| Compound | Symmetry | expt. | Functional | Mean atomic volume [Å3/atom] |
|---|---|---|---|---|
| orthorhombic CuTe2Cl | #18 | CuTe2Cl (P21/c): volume = 27.39 Å³/atom (diffraction) | r²SCAN+rVV10 | 28.4 |
| cubic Y3Au3Sb4 | #220 | volume = 23.66 Å³/atom (diffraction) | r²SCAN+rVV10 | 24.0 |
| cubic AgMn2Te4 | #227 | - | PBE | 27.6 |
| tetragonal Cu4NbS4Cl | #82 | - | r²SCAN+rVV10 | 19.0 |
| scheelite-type RbReO4 | - | - | optB86b-vdW | 18.7 |
| In2VTe4 | P-3m1 | - | r²SCAN+rVV10 | 33.0 |
| brizziite (NaSbO3) | - | volume = 12.92 Å³/atom (diffraction) | r2SCAN | 13.0 |
| orthorhombic NaTlTeSe2 | #36 | - | r²SCAN+rVV10 | 28.2 |
| orthorhombic NdZn3 | #62 | - | r2SCAN | 19.2 |
| orthorhombic CsTeF7 | #63 | - | PBE | 30.0 |
| CsCo4GaSe6 | F222 | - | r2SCAN | 31.6 |
| tetragonal Na2LiSn2 | #88 | - | r2SCAN | 24.0 |
| K5Lu6VO13 | P-6m2 | - | r²SCAN+U | 14.6 |
| hexagonal BaFe(CN)3 | #176 | - | r²SCAN+rVV10 | 14.0 |
| orthorhombic NiNbTe2 | #53 | - | PBE | 24.5 |
| tetragonal YPd2Ga2 | #139 | - | r2SCAN | 18.2 |